First-principles data

In2C (I4/mmm) by r2SCAN => ΔE<sub>f</sub> 0.25 eV atom⁻¹
hafnium(IV) telluride (P6<sub>3</sub>mc, No. 186) by r²SCAN+rVV10 => net magnetization 0.00 μ_B/atom
CrAgAl<sub>2</sub> (P4mm, No. 99) by r2SCAN => theoretical band gap 0.00 eV
PtV<sub>2</sub>Te<sub>3</sub> (Pmmn, No. 59) by r²SCAN+rVV10 => net magnetization 0.00 μ_B/atom
strontium tetraborate (Pmn2<sub>1</sub>, No. 31) by HSE06 => theoretical band gap 9.19 eV [expt.: optical gap = 10.33 eV (orthorhombic Pmn21, optical absorption edge)]
germanium disulphide (I-42d, No. 122) by r2SCAN => net magnetization 0.00 μ_B/atom
disodium tin trioxide (C2/c, No. 15) by HSE06 => net magnetization 0.00 μ_B/atom
Ta<sub>21</sub>Os<sub>8</sub>C<sub>18</sub> (P-3, No. 147) by r2SCAN => calculated density 16.06 g cm⁻³, energy relative to the most stable decomposition products 82 meV per atom, E<sub>coh</sub> 8.36 eV atom⁻¹, DOS at the Fermi level 0.48 per eV per atom
Na<sub>2</sub>OsF<sub>7</sub> (P-1, No. 2) by r²SCAN+rVV10 => volume 14.3 Å³ per atom
ReMnGe<sub>2</sub> (P2<sub>1</sub>, No. 4) by r2SCAN => ΔE<sub>f</sub> 0.01 eV atom⁻¹
YPtBi (F-43m), start: HSE06 by G0W0 from HSE06 with spin-orbit coupling => G₀W₀ margin of the topological class 0.93 eV, E<sub>inv</sub> (G0W0, negative for inverted bands) -0.93 eV
TlCuSiTe<sub>3</sub> (P222<sub>1</sub>, No. 17) by r²SCAN+rVV10 => net magnetization 0.00 μ_B/atom
Lu<sub>3</sub>Fe<sub>2</sub>Si<sub>3</sub> (Cmcm, No. 63) by PBEsol => calculated density 9.04 g cm⁻³, DOS at the Fermi level 0.46 per eV per atom
YMoBO<sub>6</sub> (P2<sub>1</sub>, No. 4) by r2SCAN => ΔE<sub>f</sub> -2.78 eV atom⁻¹
Mg2ZrCrC2N2 (P6_3/mmc, #194) by r2SCAN => net magnetization 0.00 μ_B/atom
DyZr<sub>3</sub>N<sub>2</sub> (Pmma, No. 51) by r2SCAN (remark: 4f moments left out; the magnetic order is undecided) => net magnetization 0.04 μ_B/atom